SrCaTi2O6 (Cmcm, no. 63), (001) plane strained biaxially by +2% / revPBE (remark: doubtful) / hole mass (harmonic mean over directions): 1.820 m_e
AsTe (Fm-3m, no. 225), (001) plane strained biaxially by +1% / rev-vdW-DF2 / volume: 27.2 Å³ per atom
TiVO4 (P21/m, no. 11), (100) plane strained biaxially by -4.5% / PBE+U (remark: doubtful: the cell's symmetry or starting geometry may have kept it from a lower structure) / hole mass (harmonic mean over directions): 3.314 m_e
NiCu2Zn (P4/mmm, no. 123), (001) plane strained biaxially by +1% / RPBE / volume: 12.5 Å³ per atom [experiment: unstrained NiCu2Zn (P4/mmm): volume = 12.01 Å³/atom (diffraction)]
TiSiO4 (Cmmm), +1% biaxial strain in the (001) plane / rigid-ion Morse (force field) / energy relative to the unstrained cell: 2.490 meV/atom / mean in-plane stress, positive in tension: 4.145 GPa
TiO2 (Fd-3m, no. 227) / PBE+U / volume: 25.5 Å³ per atom [experiment: TiO2 (P42/mnm): volume = 10.39 Å³/atom (diffraction)]
Mn2CoNiSb2 (R3m, no. 160), under 3 GPa pressure / DFT (PBEsol) / change in volume: -2.082 %
TaNb2N3 (R32, no. 155), (0001) plane strained biaxially by -3% / DFT (PBEsol) / energy relative to the unstrained cell: 51.19 meV/atom / mean in-plane stress, positive in tension: -26.66 GPa
MnFe2Co8Ni (Cmm2, no. 35), (001) plane strained biaxially by -1.2% / DFT (PBE) / calculated band gap: 0.00 eV
SnSi2 (P3m1, no. 156), constrained to the GeSi2 lattice / DFT (PBE) / density of states within about 0.4 eV of the Fermi level: 0.093 states/eV per atom
CuAgTa2O6 (R32) / DFT (PBEsol) (remark: without LO-TO splitting) / top optical phonon: 869 cm⁻¹
BaSc2ZrS4 (C2/m, no. 12) / DFT (PBEsol) / density of states within about 0.2 eV of the Fermi level: 0.399 states/eV per atom